First-principles data

Task: estimate the DFT (PBEsol) result for the (10-11) GeSb2Te4 surface in R-3m (3.8-Å-thick slab).
Answer: specific surface energy 0.4 J m⁻²

Q: What does hybrid DFT (HSE06) give for the (10-10) wurtzite HgTe surface (15.9-Å-thick slab)?
A: The computed smallest direct gap is 0.738 eV.
In experiments on bulk HgTe (F-43m), the band gap is 0 eV (a semimetal, at an unstated temperature).